Simulation summary

P1 Pb1 Te3, two-dimensional (2D) nanosheet | HSE06@PBE | calculated E_g (direct) 1.621 eV
monoclinic Ge1 Hf1 Si3 W3 (Pm) | r²SCAN (remark: doubtful: it includes the strain energy of another functional's geometry) | ΔE_f -0.07 eV/atom
tetragonal Al1 As2 In2 Sb1 (I-4m2) | PET-MAD-S 1.6 (machine-learned potential) | bulk modulus 56 GPa
monoclinic Al4 Ga4 N5 P3 (Pm) | GGA-PBE | calculated band-gap energy 0.00 eV
Ni6GaAl (P4/mmm), at 4.5 GPa | GGA-PBEsol | (V − V_0)/V_0 -2.072 %
InGa3Al2N6 (Cm) | GGA-PBEsol | a-axis lattice constant 11.82 Å | b lattice parameter 3.209 Å | unit cell dimension c 7.655 Å | ρ 5.470 g/cm3 | avg. NN distance r_NN 1.932 Å | conventional-cell β 105.1 degrees
monoclinic O6 Th1 Zr2 (C2/m) | GGA-PBEsol (remark: doubtful) | harmonic average of the effective mass of holes over crystal directions 1.212 m0
monoclinic ordered InP0.375As0.625 (Pm) | r²SCAN | V/N 27.4 Å^3/atom
monoclinic ordered MoS0.25Se0.25Te1.5 (Pm), +1% uniaxial strain along [010], other dimensions held | r2SCAN+D3(BJ) | harmonic average of the effective mass of holes over crystal directions 1.276 m0 | total energy per atom referenced to zero strain 0.928 meV atom⁻¹ | σ (uniaxial, tension positive) 1.399 GPa
cubic ordered Sn0.5Ge0.5 (F-43m) | revTPSS | ΔE_f 0.02 eV/atom
trigonal Ge2 Sb1 Te5 V1 (P3m1), -1.5% biaxial strain in the (0001) plane | rev-vdW-DF2 | ε_⊥ (normal to the (0001) plane) 1.357 %
trigonal As5 Ga6 Sb1 (P3m1), +4.5% biaxial strain in the (11-20) plane | GGA-PBEsol | ε_⊥ (normal to the (11-20) plane) -2.264 %
Bi2 S3, two-dimensional (2D) nanosheet, +6% uniaxial strain along a shortest lattice vector | GGA-PBEsol | conduction-band effective mass 0.14 m0
orthorhombic Li1 Nb1 O1 S1 (Imm2) | r2SCAN+rVV10 (remark: doubtful: it includes the strain energy of another functional's geometry) | ΔE_f -1.82 eV/atom
MgZnFe2F10 (C2) | LAK (remark: not the ground state) | max. atomic spin moment m_s 4.315 Bohr magnetons
tetragonal Au3 Br1 Cl2 (I4/mmm) | GGA-PBE | ΔE_f 0.12 eV/atom
hexagonal Cd1 Te1 (P6_3mc) | HSE06@PBE | calculated E_g (direct) 1.453 eV; vs lab value: Cd1 Te1 (F-43m): band gap = 1.51 eV (single crystal, 300 K, optical absorption)
Cd2HgS3 (P3m1) | GGA-PBEsol | bulk modulus 61 GPa
monoclinic Mo2 Ni1 Si4 Ti1 (Pm) | SevenNet-0 (machine-learned potential) (remark: doubtful: it relaxed to a cell whose proportions differ from the given one's by over 8%; without LO-TO splitting) | highest-frequency Γ mode without LO–TO splitting 414 cm⁻¹
lonsdaleite (C) (P63/mmc), +1% biaxial strain in the (0001) plane | HSE06@PBE | calculated E_g (direct) 6.123 eV; vs lab value: unstrained C (diamond, Fd-3m): smallest direct gap = 7.2 eV (298 K)
Se1 Te1 W1, two-dimensional (2D) nanosheet | GGA-PBE | average two-dimensional elastic modulus E_2D 101.6 N/m
orthorhombic Co5 Fe6 Ni1 (Pmmm), +0.8% uniaxial strain along [010] | GGA-PBE | a-axis lattice constant 2.843 Å | b lattice parameter 5.737 Å | unit cell dimension c 8.491 Å | ρ 8.256 g/cm3 | avg. NN distance r_NN 2.461 Å | minimum distance from Co to its nearest neighbors 2.457 Å
IrCoNiSi6 (Imm2) | revPBE (remark: doubtful: it includes the strain energy of another functional's geometry) | ΔE_f -0.40 eV/atom
orthorhombic B5 Ga1 N4 P2 (Amm2) | PBE+D3(BJ) | calculated E_g (direct) 0.807 eV